Calculated properties

r2SCAN predicts that In2Ga3As2Sb3 in R3m (on the lattice of In2Ga3P2Sb3) has a D(E) averaged from about 0.2 eV below to about 0.2 eV above EF of 0.029 states/eV per atom.
HLE16 gives Ca4Bi2O in I4/mmm (+2.4% shear strain between [001] and [100]) an average electron effective mass of 0.30 m0.
HSE06 predicts that ZnInAsSe in R3m (+4.5% biaxial strain in the (0001) plane) has an optical absorption threshold at 10 per micron of 2.318 eV, a spectral reflectance at 589 nm of 26.48 %, a refractive index at a wavelength of 589 nm of 3.073, an extinction coefficient at 589 nm of 0.359, a refractive index at a wavelength of 193 nm of 1.682 and an extinction coefficient at 193 nm of 2.104.
PBEsol predicts that Cu2ZnGa2S5 in Cm (+2.4% isotropic strain within the (010) plane) has a computed band gap Eg of 0.3 eV.
MS-B86bl predicts that VMnFeGa in F-43m (uniaxially strained by +1.2% along [111]) (remark: doubtful) has a D(E) averaged from about 0.2 eV below to about 0.2 eV above EF of 0.594 states/eV per atom, an average band velocity magnitude at EF of 1.984 10⁵ m/s, an electron spin polarization in an energy window around EF of -92.94 % and a maximum local spin moment of 1.271 μ_B.
r²SCAN+D3(BJ) gives Nb2GeSe2 in R-3m (uniaxially strained by -2.4% along [1-100]) (remark: doubtful: the average over energy may be far from the value at the Fermi level itself, and can even change the other way) a D(E) averaged from about 0.2 eV below to about 0.2 eV above EF of 0.482 states/eV per atom.
PBEsol predicts that In2CrO6 in I-42m has a static dielectric constant ε0 of 13.
PBEsol gives MgInFeCl6 in P312 a formation energy per atom of -1.2 eV/atom.
r2SCAN gives stannite-type Cu2HgSnS4 (-2% isotropic strain within the (001) plane) (remark: doubtful: the gap is so narrow that the bands may be crossed or inverted) a computed band gap Eg of 0.0 eV. Experiment gives unstrained Cu2HgSnS4 (I-42m) a band gap of 0.83 eV (powder, UV/Vis/NIR diffuse reflectance).
r2SCAN predicts that In2CoAu3Sn3 in P3m1 (remark: not the ground state) has a ρ of 9.930 g/cm^3, an average nearest-neighbor distance ⟨dNN⟩ of 2.761 Å, a lattice parameter a of 4.620 Å, a c-axis length of 11.18 Å and an average of the 10 shortest interatomic distances from the Co site of 3.004 Å.
HSE06 gives cubic SrFeO3 (+1% isotropic strain within the (001) plane) a magnetization M of 0.8 Bohr magnetons per atom. In experiments on unstrained SrFeO3 (Pm-3m), the saturation moment per atom is 0.7 μB (in a saturating field, 4 K, pulsed-field magnetization along [111]).
r2SCAN predicts that Lu3Sb2Te in P63/mmc has a ρ of 8.826 g/cm^3, an average nearest-neighbor distance ⟨dNN⟩ of 3.003 Å, a lattice parameter a of 4.300 Å, a c-axis length of 21.06 Å and an average of the 6 shortest interatomic distances from the Lu site of 3.042 Å.